Calculated properties

Crystal; Space group; System; experiment; Method; Remark; net spin moment [μB per atom]
MnFe3; Pm-3m; -; -; GGA-PBEsol; doubtful; 0.0
CoRuPd2Si2; P-4m2; -; -; WC; -; 0.3
Rh2Cu3; R-3m, #166; -; -; HSE; -; 0.5
CrNi5; Cmmm; -; -; OFR2; -; 0.6
VGaF6; R-3; +0.75% biaxial strain in the (0001) plane; -; LDA; doubtful: it relaxed to a cell whose proportions differ from the given one's by over 8%; 0.2
Ba2LaRuO6; P-1, #2; +1% isotropic strain within the (100) plane; -; HSE; not the ground state; 0.3
HgMn3S2Te2; R3m; -; -; LDA; not the ground state; 1.8
FeCd2Ag; P4/mmm, #123; under biaxial strain of +3% in the (001) plane, other dimensions fixed; -; r²SCAN; -; 0.7
ZrCo2As2; I4/mmm; -; -; GGA-PBEsol; -; 0.2
Mn2YBiO6; R3; -; -; r2SCAN+rVV10; -; 0.8
VO2At; Cmcm; -; -; HSE06+D3(BJ); -; 0.2
BaFeO3; Pm-3m; -; saturation moment per atom 0.7 μB (cubic perovskite, powder, in a saturating field, magnetisation); BEEF-vdW; -; 0.7
Mn2BiSe; C2/m; -; -; LDA; -; 2.2
Pt4Ni6LiAu; I4/mmm, #139; -; -; TM; -; 0.4
Ti3Zn2In; Cmmm, #65; -; -; SOGGA; -; 0.0
L12 Fe3Ga; -; -; -; vdW-DF-cx; -; 1.7
ZrVBr6; P-31m, #162; -; -; LDA; -; 0.0
NiPtF6; R-3, #148; -; saturation moment per atom 0.136 μB (LiSbF6 type, 4.2 K, magnetization vs 1/H); optB86b-vdW; -; 0.2
Co2Fe; C2/c; -; -; vdW-DF2; -; 1.9
ZrVP; P-62m, #189; in the unit cell of ZrMoP; -; rMS-RPBEl; -; 0.5
CuAgBr2Cl2; C2, #5; -; -; HSE06+D3(BJ); "not the ground state; doubtful: the cell isn't fully relaxed"; 0.2
D03 triiron aluminide; -; -; saturation moment per atom 1.3 μB; PBEsol+SOC; -; 1.5
Ti3VO6; R3; -; -; r2SCAN+rVV10; -; 0.1
CsKBaMnBr6; P3m1, #156; -; -; B1WC; -; 0.5
PtCo2Pd; P4mm, #99; -; -; GGA-PBEsol; -; 1.0
BaCrNiAs2; I-4m2, #119; +2.4% isotropic strain within the (100) plane; -; GGA-PBEsol; -; 0.4
B20 manganese silicide; -; -; "saturation moment per atom 0.2 μB (B20, spontaneous moment per Mn; helimagnetic in zero field)"; LDA; -; 0.3
MgNiO2; I41/amd, #141; -; -; OFR2; not the ground state; 0.5
MoN2F4; P-1, #2; +1.6% strain along the [100] axis, no transverse cell relaxation; -; rVV10; -; 0.3
L21 FeCo2Ge; -; -; saturation moment per atom 1.525 μB (polycrystal, magnetometry); MS-PBEl; -; 1.5
Ca2Co3Au; R-3m, #166; under biaxial strain of +2% in the (10-10) plane, other dimensions fixed; -; GGA-PBEsol; -; 0.6
hexagonal Mn3Ge; P63/mmc, #194; under biaxial strain of +2.4% in the (11-20) plane, other dimensions fixed; unstrained Mn3Ge (D0_22, I4/mmm): saturation moment per atom 0.23 μB (298 K, composition Mn3.4Ge); GGA-PBEsol; -; 1.2